At the DFT (r2SCAN) level, WMoRb2Cl12 [R-3m] (+1.5% biaxial strain in the (0001) plane) (remark: doubtful: the average over energy may be far from the value at the Fermi level itself, and can even change the other way) shows a density of states within about 0.4 eV of the Fermi level of 0.461 states/eV per atom.

According to SevenNet-l3i5 (machine-learned potential), AlScLi2O4 [R-3m] has a lowest optical phonon at the zone centre (negative if imaginary) of -175.6 cm⁻¹.

At the DFT (PBEsol) level, cubic Fe3O4 (+2% uniaxial strain along [110], other dimensions held) shows a magnetic moment of 0.57 μB/atom. In the lab, unstrained Fe3O4 (magnetite, Fd-3m) shows a saturation moment per atom of 0.57 μB (approximate value).

At the DFT (r2SCAN) level, CsCuSe [P63/mmc] shows a hole mass (harmonic mean over directions) of 0.241 m_e and a median energy of the optical transitions of 4.638 eV.

According to HSE12, InFe6Sb [P4/mmm] (+3.6% biaxial strain in the (001) plane, other dimensions held) (remark: doubtful) has an energy relative to the unstrained cell of 25.45 meV/atom and a mean in-plane stress, positive in tension of 6.604 GPa.

According to SCAN, AgPt2Mg4 [R-3m] (remark: doubtful: it includes the strain energy of another functional's geometry) has a formation energy of -0.76 eV/atom.

According to rVV10, SnPbTe2 [Amm2] has a volume of 34.5 Å³/atom.

At the DFT (PBEsol) level, ZnMnSc2 [Cmmm] (spins parallel) shows a lattice constant a of 4.471 Å, a lattice constant b of 4.475 Å, a lattice constant c of 6.801 Å, a density of 5.132 g/cm³ and a mean distance to the nearest neighbour of 2.775 Å.

According to BLYP, In3CuAg4 [P3m1] has a density of states within about 0.2 eV of the Fermi level of 0.286 states/eV per atom.

According to DFT (r2SCAN), MgMnNb6 [Pm-3] (remark: doubtful) has a density of states within about 0.2 eV of the Fermi level of 0.602 states/eV per atom.

At the rev-vdW-DF2 level, PdB2F8 [C2/m] (remark: doubtful: a missing or small moment may come from starting with too little spin, or none) shows a computed band gap of 0.18 eV.

According to hybrid DFT (HSE06), Sc2LiNaS4 [P3m1] (at 8 GPa) has a computed band gap of 2.23 eV.

At the N12 level, NiPdRu2SiGe3 [Pm] (remark: doubtful: it includes the strain energy of another functional's geometry) shows an energy relative to the Cm order of 1.665 meV/atom.

At the PET-OMat-S (machine-learned potential) level, Ni2Cu4Al [R3m] shows a volume of 11.9 Å³/atom.

According to r²SCAN+D3(BJ), Sn2NbSe6 [C2/m] (at 0.5 GPa) has a longest distance from Nb to its first shell of neighbours of 2.621 Å and a change in volume of -1.649 %.

At the DFT (PBEsol) level, Cu7Ti5 [P-3m1] shows a magnetic moment of 0.12 μB/atom.

At the HSE12s level, Cu2USi2 [P4/nmm] shows a density of states within about 0.2 eV of the Fermi level of 0.216 states/eV per atom, a spin polarisation near the Fermi level of 23.49 % and a largest spin moment on one atom of 2.001 μB. When Cu2USi2 (I4/mmm) is measured, the ordered moment is 2 μB (for U, neutron powder diffraction).

At the hybrid DFT (HSE06) level, ScB6As7 [R3] shows a computed smallest direct gap of 2.526 eV and a hole mass (harmonic mean over directions) of 0.358 m_e.

At the DFT (PBEsol) level, SnCoIrSc [F-43m] (remark: without LO-TO splitting) shows a highest zone-center phonon of 258 cm-1.

According to DFT (r2SCAN), ThSi2-type YSi2 [I41/amd] (-0.5% biaxial strain in the (110) plane) has a computed band gap of 0.00 eV. Measurements on unstrained YSi2 (phase not stated) find a band gap of 0 eV (metallic, no gap).

At the RPA@r²SCAN level, rutile IrO2 shows a formation energy of -0.80 eV/atom. In the lab, IrO2 (P42/mnm) shows a formation enthalpy of -243 kJ/mol (298 K, Barin thermochemical tables).

At the optPBE-vdW level, Au2SnBi [Amm2] (remark: doubtful: it includes the strain energy of another functional's geometry) shows an energy relative to the Pmmn order of 13.21 meV/atom.

At the GLLB-SC level, C16H4F6P2Se2 [P-1] (at 6 GPa) shows a hole mass (harmonic mean over directions) of 1.442 m_e.

At the MACE-MPA-0+D3(BJ) (machine-learned potential) level, PS2 [C2/m] shows a volume of 20.6 Å³/atom.